Simulation summary

Na2InYIBr5 (P1) by DFT-HSE06 => theoretical lowest direct bandgap 4.027 eV
Sr3Sc2O5S (P4/mmm) by DFT-PBEsol => theoretical lowest direct bandgap 3.451 eV
potassium monosilicide (P3m1) by vdW-DF => theoretical energy gap 0.00 eV
NbIr2Cu (I4/mmm) by DFT-r2SCAN => resistivity–mean free path product in the basal plane 12.53 10⁻¹⁶ Ω m², c-axis resistivity scaling figure of merit (ρ_0λ) 6.484 10⁻¹⁶ Ω m²
Au3Cu (Pmm2) by DFT-PBEsol => DOS near E_F (about ±0.2 eV) 0.320 states/eV per atom, mean magnitude of the group velocity on the Fermi surface 10.58 10⁵ m/s, Drude plasma energy ħω_p averaged over directions 8.171 eV, directionally averaged resistivity–mean free path product 8.582 10⁻¹⁶ Ω m²
Ga4PAsSb2 (Pmm2) by DFT-HSE06 (remark: without LO-TO splitting) => ω_max(Γ) 335 1/cm
CdTiTa (P4/nmm) by HSE12s => DOS near E_F (about ±0.2 eV) 0.500 states/eV per atom
ZnSiGeO5 (C2/c) by DFT-PBEsol (remark: doubtful) => directionally averaged hole effective mass (harmonic mean) 2.438 m_0
YRhNi2 (C2/m) by DFT-r2SCAN => average volume per atom 14.9 A^3/atom
Ca3MgTe4 (Pm-3m) by DFT-PBEsol => m_e* 0.11 m_0
InGa2B2As5 (R3m) by DFT-r2SCAN (remark: without LO-TO splitting) => ω_max(Γ) 635 1/cm
ordered SrSe0.5Te0.5 (R-3m) by DFT-r2SCAN => ρ 4.640 g/cm³, nearest-neighbor distance averaged over all atoms 3.213 angstrom, unit-cell edge length a 4.583 angstrom, c-axis lattice parameter 22.54 angstrom, average Sr-site bond length (6 nearest neighbors) 3.246 angstrom
vanadium monoboride (I4_1/amd) by HISS => DOS near E_F (about ±0.2 eV) 0.237 states/eV per atom
Rb2Li2Cd2Se3S (C2) by PBEsol+D3 (remark: doubtful: it includes the strain energy of another functional's geometry) => E_f -1.08 eV per atom
CuScSe2 (P3m1) by DFT-r2SCAN (remark: without LO-TO splitting) => ω_max(Γ) 330 1/cm
ScAl4Sb4P (I-4) by DFT-PBEsol => elastic constant C33 78.87 GPa, elastic constant C44 20.84 GPa, largest normal-mode wavenumber at the simulation cell's Brillouin-zone center 388.4 1/cm, mixing enthalpy with respect to I-4 ScAl4P5 and I-4 ScAl4Sb5 29.23 meV atom⁻¹, VRH Poisson's ratio 0.360, aggregate compressional wave velocity V_P 4.448 km s⁻¹
Tl3SO4F (P-43m) by SevenNet-l3i5 (machine-learned potential) (remark: without LO-TO splitting) => ω_max(Γ) 946 1/cm
MoNi2 (Cmcm) by SCAN => DOS near E_F (about ±0.2 eV) 0.516 states/eV per atom
MgPbAsP (I2_12_12_1) by r2SCAN+D3(BJ) (remark: doubtful: it includes the strain energy of another functional's geometry) => E_f -0.22 eV per atom
Ti2AlSiGe (Imm2), lattice fixed to that of Hf2AlSiGe by PET-OMat-S (machine-learned potential) => lowest optical phonon frequency at Γ (imaginary shown as negative) 49.92 1/cm
LiBeAs (P-6m2) by DFT-HSE06 => theoretical energy gap 0.00 eV
Mg2Cd3Se3Te2 (R3m), -2.4% uniaxial strain along [0001] by SevenNet-0 (machine-learned potential) (remark: without LO-TO splitting) => ω_max(Γ) 285 1/cm
MoN (P63/mmc), -0.75% uniaxial strain along [0001] by DFT-HSE06 => average volume per atom 9.7 A^3/atom; vs experiment: unstrained MoN (P63mc): volume 10.01 Å³/atom (diffraction)
Ca3S2Te (P-3m1) by DFT-PBEsol => mean long-wavelength refractive index 2.451